A tin atom occupying a gallium lattice site (Sn(Ga)) (site 1 of 6) in trigonal As2 Ga3 Sb1 [#156] (16.7% Sn) was studied in r2SCAN meta-GGA, where its calculated energy of the lowest unoccupied state relative to the highest occupied state equals 0.000 eV.
Within PET-MAD-S 1.6+D3(BJ) (machine-learned potential), gamma-CuBr [F-43m] is found to have a mean atomic volume of 22.1 Å³ per atom. As measured, it has a volume of 23.03 Å³/atom (diffraction).
rhombohedral Ga1 In1 Se1 Te1 [#160] was studied in r2SCAN meta-GGA, where its effective mass of electrons equals 0.12 m_e.
The (111) surface of CoCu2 [Fm-3m] (12.8 Å film) was studied in GGA-PBE (remark: doubtful: the cells may differ in a second way, such as a distortion that only some of them made, so their differences needn't come from the stated change), where its mean NN distance equals 2.362 angstrom, its height difference between the highest and lowest nuclei in the film equals 9.265 angstrom and its smallest interatomic separation equals 2.301 angstrom.
A selenium atom occupying an antimony lattice site (Se(Sb)) (next to 4 Ga) in trigonal As4 Ga3 In3 Sb2 [#156] (1 in 6) was studied in PET-OMat-S (machine-learned potential), where its substitution energy equals -0.47 eV.
Within GGA-PBE, Nb substituting for Ti in TiS2 [I41/amd] (1 in 8) (remark: doubtful: it includes the strain energy of another functional's geometry) is found to have a substitution energy of 0.86 eV.
The (11-20) surface of PtCdAl4 [R-3m] (6.4 Å film) was studied in GGA-PBEsol, where its WF equals 4.47 eV.
A nanosheet of rhombohedral antimony sulfide [#166] (2 layers) was studied in SevenNet-l3i5+D3(BJ) (machine-learned potential), where its cleavage energy Ecl equals 0.44 J m⁻².
Within GGA-PBE, VW [Cmmm] is found to have a density of states within about 0.2 eV of the Fermi energy of 0.927 states/eV per atom and an average electron speed at the Fermi level of 4.799 10⁵ m/s.
A germanium atom occupying an arsenic lattice site (Ge(As)) (site 1 of 2) in hexagonal titanium arsenide [#194] (1 in 16) was studied in LAK, where its density of states within about 0.4 eV of the Fermi energy equals 0.528 states/eV per atom.
orthorhombic ordered Zr₀.₅Hf₀.₅O₂ [#59] was studied in HSE06@PBE, where its calculated minimum direct energy gap equals 6.281 eV.
Within GGA-PBEsol, a neutral Ge-on-Ti antisite (site 2 of 2) in GeTi2VO8 [Cmm2] (24-atom cell, from the pure elements) (remark: doubtful: it includes the strain energy of another functional's geometry) is found to have a formation energy of 3.82 eV.
Within vdW-DF-C09, tetragonal ordered Mg₀.₅Zn₀.₅O [#123] is found to have a mean atomic volume of 9.7 Å³ per atom.
The (110) surface of RuFe2Ni [P4/mmm] (6.3 Å film) was studied in GGA-PBE, where its mean NN distance equals 2.479 angstrom, its height difference between the highest and lowest nuclei in the film equals 4.319 angstrom and its smallest interatomic separation equals 2.407 angstrom.
Within PBE+D3(BJ), trigonal Hf1 S1 Se1 [#156] is found to have a mean atomic volume of 22.9 Å³ per atom.
A nanosheet of trigonal Al2 In1 P3 [#156] (1 layer) was studied in r2SCAN meta-GGA (remark: doubtful), where its density of states within about 0.2 eV of the Fermi energy equals 0.337 states/eV per atom.
A neutral tungsten antisite on the molybdenum site (W(Mo)) in trigonal B1 Mo1 W1 [#156] (27-atom cell) was studied in BLYP, where its density of states within about 0.4 eV of the Fermi energy equals 0.405 states/eV per atom.
A neutral H interstitial in L10 PtFe [P4/mmm] (32-atom cell) was studied in rSCAN (remark: not the ground state), where its density of states within about 0.4 eV of the Fermi energy equals 0.636 states/eV per atom, its total spin moment ms of the cell equals 0.000 μ_B and its largest atomic spin magnetic moment equals 3.255 μ_B.
The (100) face of orthorhombic Au1 Co1 Ge1 Si1 [#31] (3.6 Å film) was studied in MACE-MPA-0 (machine-learned potential), where its E_surf equals 0.80 J m⁻².
monoclinic Cd1 Mg1 O8 Zn6 [#8] was studied in MACE-MPA-0 (machine-learned potential), where its mean atomic volume equals 12.9 Å³ per atom.
Within LAK, a copper atom occupying a cobalt lattice site (Cu(Co)) in orthorhombic Co1 Fe1 Ni1 Pt1 [#47] (25% Cu) is found to have a density of states within about 0.4 eV of the Fermi energy of 0.434 states/eV per atom, a spin polarization near the Fermi level of -47.82 %, a total spin moment ms of the cell of 23.11 μ_B and a largest atomic spin magnetic moment of 3.357 μ_B.
A nanosheet of triclinic Cl1 Re3 Se4 [#2] (2 layers) was studied in HSE06@PBE, where its calculated minimum direct energy gap equals 2.033 eV.
A nanosheet of monoclinic Mo1 Se1 Te1 [#11] (2 layers) was studied in PBE+D3(BJ), where its mean NN distance equals 2.605 angstrom, its vertical distance between the top and bottom atoms equals 10.29 angstrom and its mean layer spacing equals 6.565 angstrom.
Within GGA-PBE, cubic F2 N2 Sc2 Zn1 [#216] is found to have a bulk modulus B of 98 GPa.
A neutral vacant cadmium site (Va(Cd)) in cubic Cd1 Lu4 Ni1 [#216] (24-atom cell) was studied in GGA-PBEsol, where its average outward relaxation of the first-neighbor shell around the defect equals 0.013 angstrom and its maximum atomic displacement in the host lattice equals 0.044 angstrom.
The (010) face of monoclinic barium pernitride [#15] (4.4 Å film) was studied in r2SCAN meta-GGA, where its density of states within about 0.2 eV of the Fermi energy equals 0.555 states/eV per atom.
monoclinic Mo2 S3 Se3 W1 [#8] was studied in PBE+D3(BJ), where its mean layer spacing equals 6.212 angstrom.
A lead atom occupying a gallium lattice site (Pb(Ga)) in tetragonal Cd1 Ga1 In1 Se4 [#82] (1 in 5) was studied in r²SCANh (remark: doubtful), where its calculated largest eigenvalue gap in the neighborhood of the Fermi level equals 0.606 eV and its total spin moment ms of the cell equals 1 μ_B.
A (101̄0) slab of In5 Mg1 (about 10 Å thick ({11-20} on the underlying hexagonal axes)) was studied in GGA-PBE, where its density of states within about 0.2 eV of the Fermi energy equals 0.486 states/eV per atom.
Within MS2, the (010) face of orthorhombic Ge1 Si3 Ta1 W1 [#38] (6.9 Å film) (remark: doubtful: it includes the strain energy of another functional's geometry) is found to have an E_surf of 2.35 J m⁻².
Within GGA-PBEsol, hexagonal Al1 Sn1 Sr1 [#194] is found to have a formation energy of -0.48 eV per atom.
Within DFT-LDA, a sheet of Ti2PbBiO6 [R3] (1 layer) is found to have a density of states within about 0.2 eV of the Fermi energy of 0.703 states/eV per atom.